formula & space group & system & theory & remark & electronic permittivity & experimental value \\
\hline
orthorhombic copper germanate & - & on the r2SCAN+D4 structure & HSE & on the structure from r²SCAN+D4 & 3.47 & electronic permittivity = 3 (along y, axis labelled y in source) \\
Sr3Ga3TaSi2O14 & P321 & - & HSE & - & 3.09 & - \\
c-boron nitride & - & - & BLYP & - & 4.53 & electronic permittivity = 4.46 (zincblende, 300 K) \\
scheelite-type barium tungstate & - & - & BLYP & - & 3.26 & - \\
danburite (CaSi2B2O8) & - & - & r²SCAN & - & 2.70 & - \\
alpha-SnSe & Pnma & - & PBE+D3 & - & 22.7 & electronic permittivity = 16 (single crystal, along c, 295 K, far-infrared reflectance) \\
KI & Fm-3m & - & BLYP & - & 2.68 & electronic permittivity = 2.69 (NaCl structure, square of refractive index) \\
orthorhombic GeS & Pnma & - & revPBE & it relaxed far from the starting structure & 4.73 & electronic permittivity = 14.8 (along c) \\
cubic indium(III) phosphide & F-43m & - & revPBE+D3 & - & 10.6 & electronic permittivity = 9.61 (zincblende, from oscillator fit, infrared reflectance) \\
CaTe2O5 & P2_1/c & - & PBE0 & - & 3.27 & - \\
beryllium aluminum oxide (BeAl2O4) & Pnma & on the r2SCAN+rVV10 structure & r²SCAN & - & 2.99 & - \\
triclinic thallium antimony sulfide & - & on the r2SCAN+rVV10 structure & GGA-PBEsol & on the structure from r²SCAN+rVV10 & 10.8 & electronic permittivity = 10.732 (300 K, refractive index dispersion) \\
TmFeO3 & Pnma & - & HSEsol & - & 5.01 & - \\
monoclinic trisodium hexafluoroaluminate & - & - & PBE0 & - & 1.79 & - \\
spinel ZnGa2O4 & Fd-3m & - & revPBE & - & 4.31 & electronic permittivity = 3.78 (single crystal, infrared ellipsometry) \\
rock-salt NaCl & - & on the r2SCAN+D4 structure & r²SCAN & - & 2.42 & electronic permittivity = 2.25 (NaCl structure, square of refractive index) \\
MgTe2O5 & Pbcn & - & HSE06+D3 & - & 4.02 & - \\
double perovskite Ca2InNbO6 & - & - & HSEsol & - & 4.14 & - \\
BiCu3O2(SeO3)2Cl & Pmmn & - & RPBE & - & 6.02 & - \\
potassium tantalum oxide (KTaO3) & Pm-3m & - & B3LYP & - & 4.58 & electronic permittivity = 4.3 (single crystal, infrared reflectivity) \\
2H-SnS2 & P-3m1 & on the r2SCAN+rVV10 structure & r²SCAN with spin-orbit coupling, by independent particles and with the shift to HSE06's gap & - & 6.95 & electronic permittivity = 5.7 (along c, infrared reflectivity) \\
Sr2CuO2Cl2 & I4/mmm & - & HSE06+D3 & - & 3.82 & electronic permittivity = 3.8 (quoted experimental value) \\
SmPO4 & P21/c & - & GGA-PBEsol & - & 3.57 & - \\
bismuth zinc oxyborate (Bi2ZnB2O7) & Pba2 & - & revPBE+D3 & - & 4.62 & - \\
potassium metavanadate (KVO3) & Pbcm & - & revPBE & - & 2.95 & - \\
cobalt dibromide (CoBr2) & P-3m1 & - & revPBE+D3 & D3 may have made this false & 8.00 & - \\
Na2W2O7 & Cmce & - & B3LYP & - & 2.93 & - \\
zinc-blende boron phosphide & F-43m & - & HSE06+D3 & - & 8.34 & electronic permittivity = 8.6 (zincblende) \\
columbite manganese niobate & - & - & DFT-LDA & - & 10.3 & - \\
dibismuth trimolybdenum dodecaoxide (Bi2Mo3O12) & P2_1/c & - & HSE & - & 4.40 & - \\
B2 cesium chloride & - & - & HSEsol & - & 2.79 & electronic permittivity = 2.62 (optical frequencies) \\
β-potassium chromate(VI) & - & - & HSE & - & 2.54 & - \\